We ran DFT (PBEsol) on orthorhombic ZrPtGe<sub>2</sub> (zirconium platinum germanide) (No. 31) (+3.6% biaxial strain parallel to (010)) and found that its volume is 17.9 Å³/atom.
We ran DFT (PBE) on a sheet of MnPSe3 (on the lattice of MnPS3) and found that its mean distance to the closest neighbouring atom is 2.297 Å, its thickness d from the bottommost to the topmost atom is 3.477 Å and its mean distance between the Se site and its first-shell neighbors is 2.212 Å.
We ran PBE+D3(BJ) on trigonal SnTiS<sub>3</sub>Te (No. 156) (-0.5% biaxial strain parallel to (0001)) and found that its lattice parameter a is 3.588 Å, its c-axis lattice parameter is 12.00 Å, its mass density is 4.845 g/cm^3, its mean distance to the closest neighbouring atom is 2.546 Å, its min. Sn–1NN distance is 2.560 Å and its d<sub>max</sub> from Sn to its first coordination shell is 2.565 Å.
We ran PW91 on a 2D form of WTe<sub>2</sub> (tungsten telluride) and found that its CBM depth below vacuum is 3.71 eV.
We ran WC on L12 PdAu3 (Pm-3m) (remark: doubtful: it includes the strain energy of another functional's geometry) and found that its formation energy from the elements is -0.06 eV per atom. Experimentally, PdAu3 (alloy, Fm-3m) has a formation enthalpy of -32 kJ/mol (298 K, direct reaction calorimetry).
We ran EDIP (force field) on β-SiC (uniaxially strained by +2.4% along [001]) (remark: without LO-TO splitting) and found that its ω<sub>max</sub>(Γ) is 1101 1/cm. Experimentally, unstrained SiC (3C (zinc blende), F-43m) has a highest zone-centre phonon of 797.5 cm⁻¹ (292 K, FTIR reflectance).
We ran DFT (PBEsol) on tetragonal ZnPbSSe (No. 123) and found that its volume is 22.3 Å³/atom.
We ran DFT (PBEsol) on trigonal AgInS<sub>2</sub> (silver indium sulfide) (No. 156) (at the lattice parameters of AgInSe<sub>2</sub>) and found that its mean distance to the closest neighbouring atom is 2.515 Å and its mean distance between the sulfur site and the 4 closest atoms is 2.632 Å.